Simulation summary

zircon-type LuPO4 (I41/amd) | BLYP | shear modulus (isotropic average): 66.1 GPa | isotropic Young's modulus: 170 GPa | Poisson coefficient ν in the isotropic approximation: 0.288 | single-crystal elastic constant C11: 241 GPa | single-crystal elastic constant C12: 25.7 GPa | single-crystal elastic constant C13: 93.4 GPa; vs experimental value: shear modulus = 73.3 GPa (Hill average of elastic constants measured by Brillouin scattering), Young's modulus = 192.1 GPa (Hill average of elastic constants measured by Brillouin scattering), Poisson's ratio = 0.31 (Hill average of elastic constants measured by Brillouin scattering), C11 = 320 GPa (Brillouin scattering), C12 = 36 GPa (Brillouin scattering), C13 = 115 GPa (Brillouin scattering)
cubic perovskite potassium manganese fluoride | vdW-DF2 | shear modulus (isotropic average): 26.9 GPa | isotropic Young's modulus: 70.3 GPa | Poisson coefficient ν in the isotropic approximation: 0.308 | single-crystal elastic constant C11: 104 GPa | single-crystal elastic constant C12: 39.6 GPa | single-crystal elastic constant C13: 39.6 GPa; vs experimental value: shear modulus = 30.96 GPa (cubic perovskite, 298 K, Hill average of single-crystal elastic constants, ultrasonic pulse), Poisson's ratio = 0.294 (cubic perovskite, 298 K, Hill average of single-crystal elastic constants, ultrasonic pulse), C11 = 114.6 GPa (cubic, single crystal, Brillouin scattering), C12 = 40.5 GPa (cubic, single crystal, Brillouin scattering)
Nowotny–Juza lithium zinc nitride | r2SCAN meta-GGA | a: 4.870 Å; vs experimental value: a = 4.877 Å (C1_b, ordered)
rock-salt tantalum carbide (Fm3̄m) | HSEsol | volume: 10.8 Å^3/atom; vs experimental value: volume = 11.04 Å³/atom (diffraction)